1. tetragonal K<sub>2</sub>PdBr<sub>4</sub> (P4/mmm), uniaxially strained by +3% along [001]: LDA (remark: doubtful) harmonic average of the effective mass of holes over crystal directions 2.715 m_e
2. ZrTaSi2 (P4/mmm): GGA-PBEsol mass density 7.717 g/cc, mean nearest-neighbour distance 2.597 angstrom, a-axis lattice constant 3.688 angstrom, unit-cell edge length c 5.194 angstrom, average distance from the Si site to its 6 nearest neighbors 2.604 angstrom
3. Sc2AlN3 (P-3m1), +3% biaxial strain in the (10-10) plane: GGA-PBEsol min. optical phonon freq. at Γ (imag. as negative) 145.1 1/cm, lattice thermal conductivity (κ<sub>xx</sub> + κ<sub>yy</sub> + κ<sub>zz</sub>)/3 at 300 K 11.04 W/(m K), lattice thermal conductivity perpendicular to the c axis at 300 K 11.47 W/(m K), lattice contribution to the c-axis thermal conductivity at 300 K 10.19 W/(m K), isotopically pure lattice thermal conductivity κ<sub>pure</sub> at 300 K, averaged over x, y and z 11.05 W/(m K)
4. In (I4/mmm), at 0.5 GPa: GGA-PBEsol product of resistivity and electron mean free path in the ab plane 6.625 10⁻¹⁶ Ω m², c-axis resistivity–mean free path product 7.459 10⁻¹⁶ Ω m²
5. zinc-blende BN: GGA-PBEsol incompressibility 387 GPa [measured: bulk modulus = 369 GPa (cubic)]
6. trigonal TaMoCO (P3m1): GGA-PBE computed E<sub>g</sub> 0.00 eV
7. hexagonal MoP: AM05 cell volume per atom 14.0 Å3/atom [measured: volume = 14.35 Å³/atom (diffraction)]
8. trigonal ScInAlN<sub>3</sub> (P3m1), +3% uniaxial deformation along [0001], cell otherwise fixed: WC computed E<sub>g</sub> 1.45 eV
9. hcp Lu, (0001) in-plane biaxial strain of +1%: MACE-MPA-0 (machine-learned potential) (remark: without LO-TO splitting) ω<sub>max</sub>(Γ) 69 1/cm
10. C (R-3m): rev-vdW-DF2 a-axis lattice constant 2.465 angstrom, unit-cell edge length c 20.43 angstrom, mass density 2.226 g/cc, mean nearest-neighbour distance 1.423 angstrom, shortest C–neighbor distance in the first coordination shell 1.423 angstrom, d<sub>max</sub> from C to its first coordination shell 1.423 angstrom [measured: C (phase not stated): density = 3.5 g/cm³ (293 K, higher of two allotrope values)]
11. InB3N4 (P-43m), +1.5% biaxial strain in the (001) plane: r²SCAN cell volume per atom 8.2 Å3/atom
12. tetragonal Sc<sub>2</sub>InN<sub>3</sub> (I4/mmm), (001) in-plane biaxial strain of +1.5%: GGA-PBEsol (remark: without LO-TO splitting) ω<sub>max</sub>(Γ) 580 1/cm
13. tetragonal TaSiAs (P4/nmm): GGA-PBEsol density of states within about 0.2 eV of the Fermi energy 0.243 states/eV per atom, G<sub>VRH</sub> 111.1 GPa, Young's modulus (Voigt–Reuss–Hill average) 275.0 GPa, elastic stiffness constant C<sub>11</sub> 297.0 GPa, elastic stiffness constant C<sub>12</sub> 119.6 GPa, elastic stiffness constant C<sub>13</sub> 96.37 GPa
14. zinc-blende AlP (F-43m), at 1.5 GPa: GGA-PBEsol a-axis lattice constant 5.446 angstrom, mass density 2.383 g/cc, mean nearest-neighbour distance 2.358 angstrom, shortest Al–neighbor distance in the first coordination shell 2.358 angstrom, d<sub>max</sub> from Al to its first coordination shell 2.358 angstrom, (V − V<sub>0</sub>)/V<sub>0</sub> -1.653 % [measured: AlP (F-43m) at ambient pressure: a = 5.46 Å (300 K); AlP (cubic, F-43m) at ambient pressure: density = 2.4 g/cm³ (300 K)]
15. rock-salt CaS (Fm-3m), at 4 GPa: PET-OMAD-S (machine-learned potential) longitudinal sound speed in the polycrystalline material 6.978 km s⁻¹, aggregate shear-wave velocity V<sub>S</sub> 4.029 km s⁻¹, Debye temperature from elastic constants 482.5 K
16. cubic TiNbMoAl (F-43m): GGA-PBE enthalpy of formation -0.24 eV per atom